| Formula | Symmetry | Case | Theory | Atomic volume [Å3/atom] | observed |
|---|---|---|---|---|---|
| orthorhombic InSnSb2 | Cmmm, orthorhombic | - | AM05 | 28.0 | - |
| orthorhombic ordered Hg0.75Zn0.25S0.5Te0.5 | Amm2, orthorhombic | - | PET-MAD-S 1.6+D3(BJ) (machine-learned potential) | 28.3 | - |
| tetragonal Ti6Ga2N | I4/mmm, tetragonal | - | HSE06 | 14.7 | - |
| trigonal Ta2WSiC4 | P3m1, trigonal | -0.8% biaxial strain in the (0001) plane | r²SCAN+SOC | 12.7 | - |
| trigonal Al3BN3P | P3m1, trigonal | - | PBEsol | 10.9 | - |
| HfTiAgCu | P4mm | - | r²SCAN | 16.8 | - |
| rhombohedral In2Ga5P3Sb4 | R3m, rhombohedral | - | PBEsol | 26.4 | - |
| monoclinic Ba2SrPbSe4 | P2/m, monoclinic | - | r²SCAN | 33.4 | - |
| HfNi2B2 | I4/mmm | - | r²SCAN+rVV10 | 10.0 | - |
| In4GaSb5 | Imm2 | - | HSE06 | 33.8 | - |
| rhombohedral LaAuGa2 | R-3m, rhombohedral | +1.5% biaxial strain in the (0001) plane | PBEsol | 21.7 | - |
| 4H-stannic sulfide | P63mc, hexagonal | - | r²SCAN+rVV10 | 23.0 | - |
| tetragonal osmium tetraoxide (OsO4) | I-42m, tetragonal | at 8 GPa | PET-OMat-S+D3(BJ) (machine-learned potential) | 12.6 | OsO4 (C2) at ambient pressure: volume = 16.43 Å³/atom (diffraction) |
| tetragonal ordered RbLiTe0.75Se0.25 | I4mm, tetragonal | - | HSE06 | 31.1 | - |
| tetragonal Mg3Sc4Al | P4/mmm, tetragonal | - | HSE06 | 22.2 | - |
| AgZnAsO4 | I-4 | - | MACE-MPA-0 (machine-learned potential) | 15.7 | - |
| hexagonal ordered LiBeP0.5As0.5 | P-6m2, hexagonal | - | r²SCAN | 14.8 | - |
| trigonal Si5C | P3m1, trigonal | - | HSE06 | 16.7 | - |
| InY2AlN4 | I-4 | - | WC | 15.3 | - |
| trigonal HgAu2ZnGa | P3m1, trigonal | - | PBEsol | 19.0 | - |
| HfMoB2 | Amm2 | - | PBEsol | 11.2 | - |
| SbInTe2 | R-3m | - | PBEsol | 30.8 | - |
| monoclinic YLu2F3Br6 | C2/m, monoclinic | - | r²SCAN+D3(BJ) | 27.7 | - |
| tetragonal RbMgH2F | P4/mmm, tetragonal | +2.25% uniaxial strain along [110] | PET-OMAD-S (machine-learned potential) | 13.7 | - |
| NaCaLuH6 | P-6 | at 5 GPa | Hartree-Fock | 11.0 | - |
| tetragonal TiCu2Ni2 | I4/mmm, tetragonal | - | r²SCAN | 12.1 | - |
| trigonal ordered SbSeBr0.25Cl0.75 | P3m1, trigonal | -2.4% uniaxial strain along [1-100] | r²SCAN+D3(BJ) | 28.5 | - |
| orthorhombic carbon bisulfide (CS2) | Cmce, orthorhombic | at 3 GPa | rev-vdW-DF2 | 20.1 | - |
| orthorhombic La2PdSi3 | Pmm2, orthorhombic | +3% biaxial strain in the (001) plane | PBEsol | 22.1 | - |
| tetragonal YRhNiB2C | I-4m2, tetragonal | - | r²SCAN | 11.5 | - |
| rhombohedral SrCaPt3Zn | R3m, rhombohedral | -1.5% uniaxial strain along [1-100] | MACE-MPA-0 (machine-learned potential) | 19.6 | - |
| PbSnSe2 | P4/mmm | - | sX-LDA | 27.3 | - |